Simulation summary

| Crystal | Symmetry | System | Functional | Volume [Å³ per atom] | experiment |
|---|---|---|---|---|---|
| ordered Mo0.5W0.5C | P-1, #2 | - | PET-OMat-S (machine-learned potential) | 11 | - |
| HfRhPdCu | Pmmm, #47 | - | PET-OMAD-S (machine-learned potential) | 15 | - |
| Ca4GaSn | P4/mmm, #123 | - | DFT (r2SCAN) | 34 | - |
| cubic InN | - | under uniaxial strain of -1.2% in the [111] direction | DFT (LDA) | 15 | unstrained InN (P63mc): volume = 15.39 Å³/atom (diffraction) |